Calculated properties

Task: estimate the MACE-MPA-0 (machine-learned potential) result for PtPd2CoSi4 [Pm].
Answer: arithmetic mean of the Voigt and Reuss shear moduli 69.72 GPa and E_VRH 183.0 GPa

Q: What does DFT (PBE) give for GaInAsSb [R3m]?
A: The arithmetic mean of the Voigt and Reuss shear moduli is 26.41 GPa, the E_VRH is 66.65 GPa, the single-crystal elastic constant C11 is 86.30 GPa, the single-crystal elastic constant C12 is 29.91 GPa, the single-crystal elastic constant C13 is 23.20 GPa and the single-crystal elastic constant C33 is 94.30 GPa.

Task: estimate the SevenNet-0 (machine-learned potential) result for TaIrO4 [Pmn21].
Answer: arithmetic mean of the Voigt and Reuss shear moduli 53.19 GPa, E_VRH 146.9 GPa, ν (Hill average) 0.381, vL (polycrystal) 5.173 km/s, polycrystalline transverse sound velocity 2.267 km/s and Debye temperature from elastic constants 335.8 K

Q: What does PET-OMat-S (machine-learned potential) give for Li2SnWTe6 [R3]?
A: The arithmetic mean of the Voigt and Reuss shear moduli is 4.62 GPa, the E_VRH is 12.47 GPa, the single-crystal elastic constant C11 is 27.79 GPa, the single-crystal elastic constant C12 is 18.60 GPa, the single-crystal elastic constant C13 is 6.40 GPa and the single-crystal elastic constant C33 is 15.96 GPa.

Task: estimate the RPBE result for In4AsN3 [P-43m].
Answer: arithmetic mean of the Voigt and Reuss shear moduli 35.90 GPa, E_VRH 93.96 GPa, single-crystal elastic constant C11 113.7 GPa, single-crystal elastic constant C12 65.97 GPa, single-crystal elastic constant C44 47.19 GPa and ν (Hill average) 0.309

Q: What does MACE-MPA-0 (machine-learned potential) give for ScZnAlO4 [R3m]?
A: The arithmetic mean of the Voigt and Reuss shear moduli is 67.24 GPa, the E_VRH is 178.4 GPa, the single-crystal elastic constant C11 is 270.1 GPa, the single-crystal elastic constant C12 is 125.0 GPa, the single-crystal elastic constant C13 is 118.9 GPa and the single-crystal elastic constant C33 is 276.3 GPa.

Task: estimate the optB86b-vdW result for cubic antiperovskite Sr3SnO.
Answer: arithmetic mean of the Voigt and Reuss shear moduli 39.31 GPa, E_VRH 92.94 GPa, single-crystal elastic constant C11 98.45 GPa, single-crystal elastic constant C12 23.87 GPa and single-crystal elastic constant C44 40.72 GPa

Task: estimate the DFT (PBE) result for TaTe4 [P4/mcc].
Answer: arithmetic mean of the Voigt and Reuss shear moduli 19.50 GPa, E_VRH 48.78 GPa, single-crystal elastic constant C11 67.99 GPa, single-crystal elastic constant C12 17.43 GPa, single-crystal elastic constant C13 8.05 GPa and single-crystal elastic constant C33 91.64 GPa

Task: estimate the PET-OMat-S (machine-learned potential) result for NbMoCo6 [P-6m2].
Answer: arithmetic mean of the Voigt and Reuss shear moduli 113.6 GPa, E_VRH 291.3 GPa, single-crystal elastic constant C11 388.1 GPa, single-crystal elastic constant C12 169.7 GPa, single-crystal elastic constant C13 119.4 GPa and single-crystal elastic constant C33 415.9 GPa

Experiment gives GaAs (F-43m) a shear modulus of 48.7 GPa, a Young's modulus of 117 GPa, a C11 of 118.8 GPa (single crystal, 293 K, ultrasonic), a C12 of 53.2 GPa, a C44 of 59.4 GPa (zinc blende) and a Poisson's ratio of 0.24.
Q: What does PET-OMAD-S (machine-learned potential) give for zinc-blende GaAs?
A: The arithmetic mean of the Voigt and Reuss shear moduli is 37.59 GPa, the E_VRH is 94.23 GPa, the single-crystal elastic constant C11 is 97.14 GPa, the single-crystal elastic constant C12 is 46.93 GPa, the single-crystal elastic constant C44 is 49.27 GPa and the ν (Hill average) is 0.253.

Task: estimate the PET-OMAD-S (machine-learned potential) result for Li7Ge2 [Cmmm].
Answer: arithmetic mean of the Voigt and Reuss shear moduli 24.36 GPa, E_VRH 58.08 GPa, ν (Hill average) 0.192, vL (polycrystal) 5.135 km/s, polycrystalline transverse sound velocity 3.170 km/s and Debye temperature from elastic constants 424.4 K

Experiment gives Si3N4 (P63/m) a shear modulus of 120 GPa (β, ceramic, sintered with 2 wt% Al2O3 and 6 wt% Y2O3, over 99.5% dense), a Young's modulus of 320 GPa (ceramic, 298 K, hot-pressed, density 3.12 g/cm3), a C11 of 433 GPa (β, single crystal), a C12 of 195 GPa (single crystal, Brillouin scattering) and a C13 of 120 GPa (β, single crystal, single-crystal grains in sintered ceramic).
Q: What does DFT (r2SCAN) give for beta-Si3N4 [P6_3/m]?
A: The arithmetic mean of the Voigt and Reuss shear moduli is 131.4 GPa, the E_VRH is 336.4 GPa, the single-crystal elastic constant C11 is 438.3 GPa, the single-crystal elastic constant C12 is 197.8 GPa and the single-crystal elastic constant C13 is 113.5 GPa.

Q: What does DFT (PBEsol) give for zinc-blende Si0.5Ge0.5?
A: The arithmetic mean of the Voigt and Reuss shear moduli is 56.32 GPa, the E_VRH is 137.4 GPa and the relative energy vs. the Cm polymorph is 9.08 meV/atom.

Experiment gives CoAl (Pm-3m) a Young's modulus of 294 GPa (B2).
Task: estimate the EAM (force field) result for B2 CoAl.
Answer: arithmetic mean of the Voigt and Reuss shear moduli 30.34 GPa, E_VRH 84.51 GPa, single-crystal elastic constant C11 140.6 GPa, single-crystal elastic constant C12 126.8 GPa, single-crystal elastic constant C44 71.42 GPa and ν (Hill average) 0.393

Q: What does SevenNet-l3i5 (machine-learned potential) give for B3P2N [Cmc2_1] (remark: doubtful: it relaxed to a cell whose proportions differ from the given one's by over 8%)?
A: The arithmetic mean of the Voigt and Reuss shear moduli is 106.0 GPa, the E_VRH is 265.1 GPa, the ν (Hill average) is 0.251, the empirical Vickers hardness estimate is 16.00 GPa, the vL (polycrystal) is 10.09 km/s and the polycrystalline transverse sound velocity is 5.822 km/s.

Q: What does PET-MAD-S 1.6 (machine-learned potential) give for HfZr2TiSi8 [Cm]?
A: The arithmetic mean of the Voigt and Reuss shear moduli is 92.69 GPa and the E_VRH is 223.3 GPa.

Q: What does EAM (force field) give for PdPt2Ni2 [Imm2]?
A: The arithmetic mean of the Voigt and Reuss shear moduli is 51.68 GPa, the E_VRH is 143.2 GPa, the ν (Hill average) is 0.386, the vL (polycrystal) is 4.258 km/s, the polycrystalline transverse sound velocity is 1.836 km/s and the Debye temperature from elastic constants is 260.7 K.

Q: What does MACE-MPA-0 (machine-learned potential) give for VNb2TaO8 [P2/m]?
A: The arithmetic mean of the Voigt and Reuss shear moduli is 62.04 GPa, the E_VRH is 164.1 GPa, the ν (Hill average) is 0.323, the vL (polycrystal) is 6.175 km/s, the polycrystalline transverse sound velocity is 3.159 km/s and the Debye temperature from elastic constants is 458.4 K.

Task: estimate the GFN1-xTB (tight binding) result for ordered AlP0.25As0.75 [Amm2].
Answer: arithmetic mean of the Voigt and Reuss shear moduli 30.39 GPa and E_VRH 79.46 GPa

Experiment gives ZnS (F-43m) a Young's modulus of 87.6 GPa. Experiment gives ZnS (sphalerite, F-43m) a shear modulus of 31.5 GPa (298 K, isotropic average).
Q: What does Stillinger-Weber (force field) give for 4H-ZnS [P6_3mc] (initial symmetry P63mc, configuration 1)?
A: The arithmetic mean of the Voigt and Reuss shear moduli is 22.20 GPa, the E_VRH is 60.94 GPa, the single-crystal elastic constant C11 is 110.9 GPa, the single-crystal elastic constant C12 is 65.03 GPa, the single-crystal elastic constant C13 is 63.13 GPa and the single-crystal elastic constant C33 is 111.4 GPa.

Q: What does GFN1-xTB (tight binding) give for ordered Ga0.75Al0.25N [Pm]?
A: The arithmetic mean of the Voigt and Reuss shear moduli is 51.69 GPa, the E_VRH is 131.8 GPa, the ν (Hill average) is 0.275, the empirical Vickers hardness estimate is 7.806 GPa, the vL (polycrystal) is 5.926 km/s and the polycrystalline transverse sound velocity is 3.303 km/s.

Experiment gives unstrained TiO2 (rutile, P42/mnm) a shear modulus of 111.5 GPa (polycrystal, 298 K), a Young's modulus of 283 GPa (ceramic), a C11 of 271.4 GPa (single crystal, 298 K, adiabatic), a C12 of 177 GPa (298 K), a C13 of 149 GPa (single crystal, 293 K) and a C33 of 484 GPa (single crystal, 293 K).
Q: What does PET-MAD-S 1.6 (machine-learned potential) give for TiO2 [P4_2/mnm] (lattice fixed to that of SnO2)?
A: The arithmetic mean of the Voigt and Reuss shear moduli is 87.52 GPa, the E_VRH is 209.2 GPa, the single-crystal elastic constant C11 is 170.4 GPa, the single-crystal elastic constant C12 is 41.78 GPa, the single-crystal elastic constant C13 is 100.4 GPa and the single-crystal elastic constant C33 is 282.7 GPa.

Q: What does MACE-MPA-0 (machine-learned potential) give for Mn5S4Se [Cm]?
A: The arithmetic mean of the Voigt and Reuss shear moduli is 9.41 GPa, the E_VRH is 25.67 GPa, the ν (Hill average) is 0.364, the vL (polycrystal) is 3.595 km/s, the polycrystalline transverse sound velocity is 1.664 km/s and the Debye temperature from elastic constants is 194.7 K.

Task: estimate the MACE-MPA-0 (machine-learned potential) result for HfNbC2 [Fd-3m].
Answer: arithmetic mean of the Voigt and Reuss shear moduli 193.3 GPa, E_VRH 478.9 GPa, highest zone-center phonon frequency of the computed cell 675.5 cm⁻¹ and energy relative to the ordered R-3m structure 1.758 meV/atom